Calculated properties

MACE-MPA-0 (machine-learned potential) run on rhombohedral BiAlO₃, started as R3c finished: formation enthalpy = -2.23 eV per atom
SevenNet-l3i5 (machine-learned potential) run on ZrCr₂N₃ (space group Immm) finished: V/N = 10.1 Å^3/atom
r²SCAN run on TiGe (space group P63/mmc) finished: ρ = 4.677 g cm⁻³, nearest-neighbor distance averaged over all atoms = 2.519 Å, lattice constant a = 4.428 Å, c-axis lattice parameter = 5.039 Å, mean Ti-site bond distance (CN = 4) = 2.538 Å; vs measured: TiGe (orthorhombic, Pmm2): density 5.86 g/cm³
GGA-PBE run on SnSi₅Ge₆ (space group Pm), +0.8% uniaxial strain along [100] finished: V/N = 23.2 Å^3/atom
PBE0@PBE run on NbN (space group I41md) finished: calculated E_gap = 1.47 eV; vs measured: NbN (phase not stated): band gap 0 eV (a metal, no gap)
GFN1-xTB (tight binding) run on ordered Sn₀.₃₇₅Ge₀.₆₂₅ (space group P3m1), -0.5% biaxial strain in the (0001) plane finished: V/N = 27.3 Å^3/atom
rev-vdW-DF2 run on Cr2PI (space group P3m1) finished: ρ = 5.454 g cm⁻³, nearest-neighbor distance averaged over all atoms = 2.383 Å, lattice constant a = 3.617 Å, c-axis lattice parameter = 7.038 Å, mean first-shell distance at the Cr site = 2.338 Å
SevenNet-l3i5+D3(BJ) (machine-learned potential) run on BNO₄ (space group I-4) finished: V/N = 7.8 Å^3/atom
GGA-PBEsol run on NbCrC (space group P3m1) finished: DOS within ~0.2 eV of EF = 0.473 states/eV per atom, average vF = 3.801 10⁵ m/s, shear modulus (VRH average) = 126.3 GPa, Hill Young's modulus EH = 322.3 GPa, single-crystal elastic constant C11 = 465.7 GPa, single-crystal elastic constant C12 = 123.4 GPa
r2SCAN+rVV10 run on Sc2AlN3 (space group Immm) finished: calculated E_gap = 0.85 eV
PBE+D3(BJ) run on T′-La2CuO4 (space group I4/mmm) (remark: doubtful) finished: DOS within ~0.2 eV of EF = 0.132 states/eV per atom
GGA-PBEsol run on cubic aluminium nitride (space group F-43m) finished: lattice constant a = 4.378 Å, ρ = 3.245 g cm⁻³, nearest-neighbor distance averaged over all atoms = 1.896 Å; vs measured: a = 4.38 Å (zincblende, 298 K); AlN (P63mc): density 3.3 g/cm³ (ceramic, AlN > 97%)
PET-OMAD-S (machine-learned potential) run on ScGaN2 (space group P3m1) finished: shear modulus (VRH average) = 58.96 GPa, Hill Young's modulus EH = 157.0 GPa, single-crystal elastic constant C11 = 247.2 GPa, single-crystal elastic constant C12 = 110.1 GPa, single-crystal elastic constant C13 = 118.8 GPa, single-crystal elastic constant C33 = 208.7 GPa
GGA-PBE run on Zn₇S₅Se₂ (space group R3m) finished: V/N = 21.2 Å^3/atom
PET-OMat-S (machine-learned potential) run on Ru₇Co (space group Amm2), -1% uniaxial strain along [001] finished: V/N = 13.3 Å^3/atom
DFT-LDA run on bct elemental tin (space group I4/mmm), +1.2% biaxial strain in the (110) plane finished: V/N = 26.0 Å^3/atom; vs measured: unstrained Sn (I4/mmm): volume 29.51 Å³/atom (diffraction)